* ordered Sn0.25Ge0.25Si0.5Te2 (P3): DFT-r2SCAN calculated band gap 0.00 eV
* VSn3S8 (P2/m), ε_[100] = -0.75%, uniaxial: DFT (LDA) calculated band gap 0.00 eV
* h-BN (P63/mmc), -1.5% uniaxial strain along [1-100]: DFT (LDA) calculated band gap 3.37 eV [observed: unstrained BN (hexagonal, P63/mmc): band gap 6.4 eV (approximate)]
* ordered Si0.5Sn0.5 (Cm), +4.5% shear deformation between [100] and [010]: PBE0 calculated band gap 0.56 eV
* TaPt3S6Se2 (P2/m), -2% isotropic strain within the (100) plane: GFN1-xTB (tight binding) calculated band gap 0.00 eV
* Ni3Au2Cd3 (Pmmm), +3.38% shear deformation between [100] and [001]: DFT-r2SCAN calculated band gap 0.00 eV
* ordered Na0.5Li0.5NbO3 (R3), uniaxial strain ∥ [0001]: -2.4%, transverse dimensions constant: HSE06@PBE calculated band gap 5.21 eV
* TlTaS3 (Pnma), ε_[100] = +0.75%, uniaxial: PBE0@PBE calculated band gap 1.91 eV [observed: unstrained TlTaS3 (chain structure of edge-sharing double octahedra, Pnma): band gap 0.78 eV (powder, optical measurement)]
* AlGa3SbP3 (R3m): GW (G0W0 from PBEsol) calculated band gap 0.93 eV
* ordered Sc0.5Al0.5N (R-3m): GW (G0W0 from PBE) calculated band gap 1.89 eV
* ordered Ga2P0.5Sb0.5Bi (I-42m), ε_[001] = +1.5%, uniaxial: DFT-PBE calculated band gap 0.00 eV
* RhAg (Cmmm): DFT-PBE calculated band gap 0.00 eV
* ordered Zr0.5Ti0.5N (P4/mmm), ε_[001] = -0.5%, uniaxial: WC calculated band gap 0.00 eV
* Ga7P4As3 (R3): DFT-r2SCAN calculated band gap 1.78 eV
* Sc2O3 (scandium oxide) (R-3c): RPBE calculated band gap 4.31 eV [observed: Sc2O3 (Ia-3): band gap 5.9 eV (single crystal)]
* Mg3ZnSe4 (R-3m), +2.25% shear strain between [0001] and [1-100]: DFT-PBEsol calculated band gap 0.80 eV
* K2CuSb (Cmcm), -1% isotropic strain within the (001) plane: TASK calculated band gap 1.88 eV
* LiAg (Pm-3m), at the lattice parameters of MgAg: AM05 calculated band gap 0.00 eV
* ordered PbS0.75Te0.25 (Cm): PBE0@PBE calculated band gap 1.85 eV
* delta′-dititanium nitride, -2.4% isotropic strain within the (001) plane: DFT (LDA) calculated band gap 0.00 eV
* GaAlN2 (P3m1), -0.75% uniaxial strain along [0001]: HSE06@PBE calculated band gap 4.04 eV
* ordered ZnS0.5Se0.5 (P-4m2): HSEsol calculated band gap 2.70 eV
* zinc-blende gallium phosphide (F-43m): HSE06@PBE calculated band gap 2.32 eV [observed: band gap 2.35 eV (an indirect gap, at 1.3 K)]
* ordered Al0.5Ga0.5P0.75As0.25 (Pm), under 1.5 GPa: HSE06@PBE calculated band gap 1.91 eV
* CoPt3Cu2 (P3m1), -3% isotropic strain within the (11-20) plane: revPBE calculated band gap 0.00 eV
* TaNbV4 (F-43m): DFT-PBEsol calculated band gap 0.00 eV
* Tl3ClBr2 (P-6m2), +2.4% isotropic strain within the (0001) plane: rSCAN calculated band gap 2.37 eV
* ordered In0.25Ga0.75Se0.75S0.25 (P3m1): PBE+D3 calculated band gap 0.69 eV
* GeScSbS4 (R3m): DFT-r2SCAN calculated band gap 0.49 eV
* Ba2PdO3 (Immm): DFT-r2SCAN calculated band gap 0.27 eV
* Zr2InC MAX phase (P63/mmc), +1% isotropic strain within the (0001) plane: DFT (LDA) calculated band gap 0.00 eV
* LuTaO4 (lutetium tantalate) (P-4m2), under 4 GPa: GW (G0W0 from PBE) (remark: doubtful: the step to a band edge, which was taken from another method's bands, may not hold here) calculated band gap 2.17 eV